DFT results

Mg2SO (Cmmm), +5.4% shear strain between [010] and [100]
functional: PBEsol
calculated Eg^dir: 2.044 eV

RbScO2 (P63/mmc, hexagonal), -1% uniaxial strain along [1-100]
functional: CAM-B3LYP
calculated Eg^dir: 8.747 eV
energy difference ΔE with respect to the unstrained lattice: 0.966 meV/atom
uniaxial stress (tension positive): -2.117 GPa

CaMgSe2 (R-3m)
functional: PBEsol+D3(BJ)
calculated Eg^dir: 2.874 eV

ordered Mg0.5Cd0.25Zn0.25O (P-4m2, tetragonal)
functional: PBEsol
calculated Eg^dir: 1.314 eV

ordered MgHf0.5Ti0.5N2 (P2/m, monoclinic), +1.5% uniaxial strain along [001]
functional: B3PW91
calculated Eg^dir: 2.021 eV

Sr2AgP (R-3m, rhombohedral)
functional: LAK
calculated Eg^dir: 1.173 eV

LaLuCu2O2Se2 (P4mm), -0.8% uniaxial strain along [100]
functional: HSE06
calculated Eg^dir: 2.129 eV

ScInZnSe3 (Cmcm, orthorhombic)
functional: r2SCAN0
calculated Eg^dir: 2.923 eV

3R-GaSe
functional: mBEEF
calculated Eg^dir: 1.600 eV
measured: band gap = 2.1 eV (Photoluminescence)

Ba2InO3Br (P4/nmm, tetragonal)
functional: TASK
calculated Eg^dir: 3.815 eV

PbZnS2 (R-3m)
functional: TASK
calculated Eg^dir: 2.138 eV

Al4PAs3 (P-4m2)
functional: r2SCAN
calculated Eg^dir: 1.797 eV